{"formula": "monoclinic Hf2Zr3TaC3N3", "sg": "#10", "xc": "PBEsol", "volume [Å³/atom]": 11.8}
{"formula": "tetragonal BaAg2TiTe4", "sg": "#121", "xc": "r2SCAN+rVV10", "density [g/cm³]": 5.83, "energy above competing phases [meV/atom]": 130, "cohesive energy [eV/atom]": 3.69}
{"formula": "cubic Cd3BeSe4", "sg": "#215", "xc": "r2SCAN+rVV10", "density [g/cm³]": 5.47, "energy above competing phases [meV/atom]": 37, "cohesive energy [eV/atom]": 3.07}
{"formula": "orthorhombic MgZnI4", "sg": "#62", "xc": "HSE06", "theoretical least direct gap [eV]": 3.54}
{"formula": "trigonal aluminum sulfide (Al2S3)", "sg": "#150", "xc": "vdW-DF3-opt2", "theoretical least direct gap [eV]": 2.02, "measured": "Al2S3 (P61): band gap 4.1 eV"}
{"formula": "orthorhombic Mo2AlB2", "sg": "#59", "xc": "r2SCAN", "mean surface energy of the equilibrium shape [J/m²]": 2.29, "share of the equilibrium shape on its main form of face [%]": 48, "flatness of the equilibrium shape": 1.23, "elongation of the equilibrium shape": 1.03, "sphericity of the equilibrium shape": 0.91, "formation energy of a 5 nm particle [eV per atom]": -0.286}
{"formula": "rhombohedral Ga2TeSe", "sg": "#160", "xc": "HSE06", "theoretical least direct gap [eV]": 1.20, "theoretical band gap with spin-orbit coupling [eV]": 1.12, "measured": "GaTe0.5Se0.5 (alloy, monoclinic, C2/m): band gap 1.8 eV (nanostructure, photoluminescence)"}
{"formula": "cubic Mg2Cu3Be", "sg": "#212", "case": "slab: large", "xc": "r2SCAN", "adsorption energy of Cl by r2SCAN [eV]": -2.04, "adsorption energy of OH by r2SCAN [eV]": -1.61, "adsorption energy of Cl less that of OH by r2SCAN [eV]": -0.44}
{"formula": "PdGe2", "sg": "Fm-3m", "xc": "r2SCAN", "density [g/cm³]": 7.69, "energy above competing phases [meV/atom]": 148, "cohesive energy [eV/atom]": 4.08, "states at Fermi level [per eV per atom]": 0.34}
{"formula": "tetragonal Mn2FeRh4Sb", "sg": "#141", "case": "(110) face", "xc": "r2SCAN", "surface energy [J/m2]": 1.63}
{"formula": "CrTaO4", "sg": "I41md", "xc": "MS2", "formation energy [eV/atom]": -2.66}
{"formula": "RhPdCu2ZnAl3", "sg": "P4mm", "case": "(110) surface", "xc": "BEEF-vdW, on RPBE's structures", "adsorption energy of H by BEEF-vdW [eV]": -0.13}